First-principles data

compound; symmetry; system; theory; result; measured
Ag2CdSnTeS2Se; Cm; +2.4% uniaxial deformation along [010]; HSE06; "cell parameter a 8.638 Å; cell length b 8.506 Å; unit-cell edge length c 7.436 Å; density 5.327 g/cc; ⟨d_NN⟩ 2.546 Å; shortest S nearest-neighbour distance 2.445 Å"; -
strontium palladium zinc germanide (Sr2Pd3ZnGe4); P-4m2; +1% uniaxial deformation along [001]; r²SCAN; "cell parameter a 4.361 Å; unit-cell edge length c 10.46 Å; density 7.099 g/cc; ⟨d_NN⟩ 2.708 Å; shortest Ge nearest-neighbour distance 2.545 Å; maximum first-shell Ge–neighbour separation r_max 2.576 Å"; -
CdAl2O4; P21/m; -2% biaxial strain in the (001) plane; r²SCAN; "cell parameter a 5.456 Å; cell length b 3.640 Å; unit-cell edge length c 7.154 Å; density 5.493 g/cc; ⟨d_NN⟩ 1.921 Å; shortest Cd nearest-neighbour distance 2.288 Å"; -
RbTiBr3; P63/mmc; -0.8% biaxial strain in the (11-20) plane; PBEsol; "cell parameter a 7.529 Å; unit-cell edge length c 5.730 Å; density 4.374 g/cc; ⟨d_NN⟩ 2.817 Å; shortest Rb nearest-neighbour distance 3.575 Å; maximum first-shell Rb–neighbour separation r_max 3.805 Å"; unstrained RbTiBr3 (P63/mmc): a = 7.527, c = 6.316 Å (experimental cell quoted from ICSD 154257)
intermetallic FeIr8; I4/mmm; +1% (001) biaxial strain; r²SCAN; "cell parameter a 8.200 Å; unit-cell edge length c 3.794 Å; density 20.75 g/cc; ⟨d_NN⟩ 2.703 Å; shortest Ir nearest-neighbour distance 2.699 Å; maximum first-shell Ir–neighbour separation r_max 2.743 Å"; -
La2NiCuSi4; Amm2; -1.2% biaxial strain in the (001) plane; r²SCAN; "cell parameter a 4.052 Å; cell length b 4.199 Å; unit-cell edge length c 16.98 Å; density 5.891 g/cc; ⟨d_NN⟩ 2.549 Å; shortest Cu nearest-neighbour distance 2.392 Å"; -
strontium mercury phosphide (Sr3Hg2P4); C2/m; +3% (010) biaxial strain; r²SCAN; "cell parameter a 16.67 Å; cell length b 4.316 Å; unit-cell edge length c 7.021 Å; density 5.603 g/cc; ⟨d_NN⟩ 2.719 Å; shortest P nearest-neighbour distance 2.248 Å"; -
platinum vanadium molybdenum sulfide (PtVMoS6); Cm; -; r2SCAN+rVV10; "cell parameter a 12.36 Å; cell length b 3.323 Å; unit-cell edge length c 8.057 Å; density 5.540 g/cc; ⟨d_NN⟩ 2.355 Å; cell angle beta (conventional cell) 104.5 °"; -
intermetallic Ta3Zr2Fe2; C2/m; +2.4% (001) biaxial strain; r²SCAN; "cell parameter a 10.81 Å; cell length b 3.207 Å; unit-cell edge length c 7.681 Å; density 11.27 g/cc; ⟨d_NN⟩ 2.507 Å; shortest Zr nearest-neighbour distance 2.713 Å"; -
barium molybdate; I41/a; under 16 GPa; HSE06; "cell parameter a 5.382 Å; unit-cell edge length c 11.65 Å; density 5.850 g/cc; ⟨d_NN⟩ 1.883 Å; average nearest-neighbor distance at the 8-coordinate Ba site 2.582 Å"; BaMoO4 (tetragonal, I41/a) at ambient pressure: a = 5.57, c = 12.786 Å, density = 5.01 g/cm³ (298 K)
stannite Cu2HgSnSe4; I-42m; -1% (001) biaxial strain; r²SCAN; "cell parameter a 5.809 Å; unit-cell edge length c 11.64 Å; density 6.445 g/cc; ⟨d_NN⟩ 2.467 Å; shortest Cu nearest-neighbour distance 2.412 Å; maximum first-shell Cu–neighbour separation r_max 2.412 Å"; unstrained Cu2HgSnSe4 (tetragonal, I-42m): a = 5.814 Å, density = 6.514 g/cm³ (calculated from lattice parameters, X-ray)
ordered W0.6Mo0.4; Fmmm; +1.5% uniaxial deformation along [001]; r²SCAN; "cell parameter a 3.154 Å; cell length b 4.465 Å; unit-cell edge length c 22.67 Å; density 15.47 g/cc; ⟨d_NN⟩ 2.733 Å; shortest W nearest-neighbour distance 2.733 Å"; -
magnesium hafnium nitride (MgHf3N4); I4/mmm; +2.25% uniaxial deformation along [001]; r²SCAN; "cell parameter a 4.448 Å; unit-cell edge length c 9.177 Å; density 11.27 g/cc; ⟨d_NN⟩ 2.224 Å; shortest Mg nearest-neighbour distance 2.224 Å; maximum first-shell Mg–neighbour separation r_max 2.279 Å"; -
ordered Hf0.5Ti2.5C2; P3m1; under 12 GPa; r²SCAN; "cell parameter a 3.037 Å; unit-cell edge length c 14.89 Å; density 6.504 g/cc; ⟨d_NN⟩ 2.086 Å; shortest Ti nearest-neighbour distance 2.041 Å; maximum first-shell Ti–neighbour separation r_max 2.176 Å"; -
CrFCl2; Immm; -1% biaxial strain in the (001) plane; r2SCAN+rVV10; "cell parameter a 3.345 Å; cell length b 3.796 Å; unit-cell edge length c 11.62 Å; density 3.196 g/cc; ⟨d_NN⟩ 2.116 Å; shortest Cr nearest-neighbour distance 1.898 Å"; -
Hf2PtS2Se4; Cm; +2% uniaxial deformation along [001]; r2SCAN+D3(BJ); "cell parameter a 13.73 Å; cell length b 3.675 Å; unit-cell edge length c 8.784 Å; density 7.346 g/cc; ⟨d_NN⟩ 2.514 Å; shortest Se nearest-neighbour distance 2.517 Å"; -